Computed values

With GGA-PBEsol, we obtain for Ti<sub>3</sub>Co<sub>3</sub>Ge<sub>2</sub>Si (P-6) ((0001) plane strained biaxially by +1%) a volume of 13 Å³ per atom.

Calculations on In<sub>2</sub>SbBi (R3m) ((0001) plane strained biaxially by -0.8%) with PET-OMAD-S (machine-learned potential) yield a volume of 36 Å³ per atom.

Calculations on ordered Ca<sub>0.5</sub>Sr<sub>0.5</sub>O<sub>2</sub> (I422) with GGA-PBE yield a volume of 13 Å³ per atom.

With GGA-PBE, we obtain for ZrSi5C6 (P3m1) a volume of 11 Å³ per atom.

Calculations on rhombohedral chromic sulfide (R-3) with PET-OMat-S (machine-learned potential) (remark: not the ground state) yield a volume of 17 Å³ per atom.

In the lab, unstrained LiYO2 (P21/c) shows a volume of 12.87 Å³/atom (diffraction). Calculations on monoclinic LiYO<sub>2</sub> ([010] axis strained uniaxially by -2.4%) with GGA-PBEsol yield a volume of 13 Å³ per atom.

Calculations on CSi5 (P-6m2) with r²SCAN yield a volume of 17 Å³ per atom.

Calculations on TaSiC<sub>2</sub> (P3m1) with GGA-PBEsol yield a volume of 12 Å³ per atom.

Calculations on Cd<sub>2</sub>HgS<sub>2</sub>Se (P3m1) (external pressure of 0.5 GPa) with SevenNet-0+D3(BJ) (machine-learned potential) yield a volume of 26 Å³ per atom.

Experiment gives Bi2S3 (Pnma) a volume of 25.11 Å³/atom (diffraction). With PBE+D3(BJ), we obtain for bismuth sulphide (R-3m) a volume of 25 Å³ per atom.

In experiments on SnO (P4/nmm), the volume is 17.46 Å³/atom (diffraction). Calculations on alpha-SnO (P4/nmm) with rev-vdW-DF2 yield a volume of 18 Å³ per atom.

Calculations on ZrNb<sub>3</sub>C<sub>4</sub> (R-3m) with SevenNet-l3i5 (machine-learned potential) yield a volume of 12 Å³ per atom.